| formula | symmetry | method | result | measured |
|---|---|---|---|---|
| NH$_4$PbI$_3$ | Pnma, #62 | r²SCAN+rVV10 | average QTAIM atomic volume of N 16.6 Å^3; average QTAIM atomic volume of H 3.5 Å^3; average QTAIM atomic volume of Pb 26.8 Å^3; average QTAIM atomic volume of I 50.9 Å^3 | - |
| Hf$_3$Pd$_3$Al$_2$ | P6$_3$/mcm, #193 | DFT-r2SCAN | minimum Al–Al interatomic distance 2.61 angstrom; NN Pd–Al separation 2.72 angstrom; NN Hf–Pd separation 2.73 angstrom | - |
| stannite Cu2ZnGeS4 | - | r²SCAN shifted to the HSE06 gap | RI at 589 nm (polarization ⊥ c) 2.88; c-axis refractive index at 589 nm 3.21 | Cu2ZnGeS4 (I-4): refractive index = 2.65 (at 886 nm, variable-angle spectroscopic ellipsometry); Cu2ZnGeS4 (phase not stated): refractive index = 2.65 (at 886 nm, at photon energy 1.4 eV) |
| Sr2PdZnGa2 | Ibam | DFT-r2SCAN | average QTAIM atomic volume of Sr 22.4 Å^3; average QTAIM atomic volume of Pd 22.7 Å^3; average QTAIM atomic volume of Zn 18.9 Å^3; average QTAIM atomic volume of Ga 30.1 Å^3 | - |
| C$_{18}$H$_6$Br$_2$N$_2$O$_2$ | P2$_1$/c, #14 | r²SCAN+rVV10 | distance to the convex hull 332 meV atom⁻¹; E$_{coh}$ per atom 5.69 eV/atom; density ρ 2.13 g/cm3 | - |
| Ti5MnPt6 | Immm | DFT-r2SCAN | absolute value of the spin moment μ$_S$ at the Mn site (SOC included) 3.89 μ_B; total spin mag. moment incl. SO coupling 0.60 μB per formula unit | - |
| C36H38 | P-1 | r²SCAN+rVV10 | m$_e$*[100] 2.7 m₀ | - |
| CaInAs | P4/nmm, #129 | r²SCAN+rVV10 | optical reflectivity R at 450 nm 33 %; optical reflectivity R at 550 nm 37 %; optical reflectivity R at 633 nm 37 %; optical reflectivity R at 650 nm 36 % | - |
| C$_{26}$H$_{36}$N$_2$O$_{10}$Zn | C2, #5 | r²SCAN+rVV10 | n(C 2p) per atom summed over filled states 2.8; barycentre of the filled part of the C 2p band referenced to the valence band edge E$_v$ -4.20 eV; n(O 2p) per atom summed over filled states 4.8; barycentre of the filled part of the O 2p band referenced to the valence band edge E$_v$ -3.54 eV | - |
| Sr$_6$N$_3$Br$_2$Cl | P-3m1, #164 | DFT-r2SCAN | magnitude of the Cl quadrupole coupling constant 2.95 MHz; highest ν$_{NQR}$(Cl) 1.47 MHz | - |
| Y3Al | P63/mmc | DFT-r2SCAN | electric field gradient (EFG) V$_{zz}$ at yttrium nuclei 1.07 ×10²¹ V/m²; η$_Q$(Y) 0.41; electric field gradient (EFG) V$_{zz}$ at aluminum nuclei -0.01 ×10²¹ V/m² | - |
| C18H18N2O2 | P-1 | r²SCAN+rVV10 | formation energy per atom -0.14 eV/atom | - |
| Ba$_2$P$_2$TeO$_9$ | P-1, #2 | r²SCAN shifted to the HSE06 gap | RI at 589 nm (vibration direction 24° from a) 1.73; index of refraction at 589 nm along a principal axis tilted 53° from b 1.81; principal index of refraction at λ = 589 nm with vibration direction 35° from c 1.82 | - |
| Ca$_3$Pd$_8$Zn | R3m, #160 | DFT-r2SCAN | n(Pd 4d) per atom summed over filled states 9.5; mean energy of the filled palladium 4d states measured from the Fermi level -2.70 eV; n(Zn 3d) per atom summed over filled states 10; mean energy of the filled zinc 3d states measured from the Fermi level -7.10 eV | - |
| α-PbO | P4/nmm, #129 | r²SCAN+rVV10 shifted to the HSE06 gap | static refractive index n(0) 2.42; electronic dielectric constant 5.84; real part of the complex refractive index at 589 nm 2.56; optical anisotropy Δn in the long-wavelength limit 0.092; birefringence at 589 nm 0.103; absorption threshold for vertical transitions at α = 1 μm⁻¹ 3.27 eV | refractive index = 2.61 (litharge, average index, visible), size of the birefringence = 0.13 (litharge, at 671 nm, ordinary minus extraordinary index, Li light) |
| Sc$_2$Pt$_9$Bi | P4/mmm, #123 | DFT-r2SCAN | minimum Pt–Pt interatomic distance 2.79 angstrom; NN Sc–Pt separation 2.80 angstrom; NN Pt–Bi separation 2.84 angstrom | - |